Q: What does r2SCAN meta-GGA give for CsSr3GeCl3 (Pm-3m, No. 221)?
A: The electronic part of the relative permittivity at the r²SCAN level is 8.51.

Task: estimate the r2SCAN meta-GGA result for Ba2SrCl6 (Immm, No. 71).
Answer: electronic part of the relative permittivity at the r²SCAN level 2.80

Q: What does r2SCAN meta-GGA give for K3MgH5 (I4/mcm)?
A: The electronic part of the relative permittivity at the r²SCAN level is 2.71.

Q: What does r2SCAN meta-GGA give for BeAl2S4 (Fd-3m, No. 227)?
A: The electronic part of the relative permittivity at the r²SCAN level is 5.71.

Q: What does r2SCAN meta-GGA give for Li2TiN2 (P-3m1, No. 164)?
A: The electronic part of the relative permittivity at the r²SCAN level is 8.75.

Q: What does r2SCAN meta-GGA give for Cs2K3AgAs2 (R3m, No. 160)?
A: The electronic part of the relative permittivity at the r²SCAN level is 5.95.

Q: What does r2SCAN meta-GGA give for LiCaP7 (P213)?
A: The electronic part of the relative permittivity at the r²SCAN level is 5.15.

Task: estimate the r2SCAN meta-GGA result for rutile SnO2 (P42/mnm).
Answer: electronic part of the relative permittivity at the r²SCAN level 4.09
When SnO2 (P42/mnm) is measured, the electronic permittivity is 3.92 (rutile, low temperature).

Q: What does r2SCAN meta-GGA give for CsZnP (P6_3/mmc, No. 194)?
A: The electronic part of the relative permittivity at the r²SCAN level is 7.20.

Q: What does r2SCAN meta-GGA give for aluminium orthophosphate (Cc, No. 9)?
A: The electronic part of the relative permittivity at the r²SCAN level is 2.25.
In the lab, AlPO4 (P3221) shows an electronic permittivity of 2.35 (along c, optical value quoted from Weber's handbook).

Task: estimate the r2SCAN meta-GGA result for Hg3Te2Cl2 (I213).
Answer: electronic part of the relative permittivity at the r²SCAN level 6.70

Q: What does r2SCAN meta-GGA give for NbICl3 (Imm2, No. 44)?
A: The electronic part of the relative permittivity at the r²SCAN level is 6.67.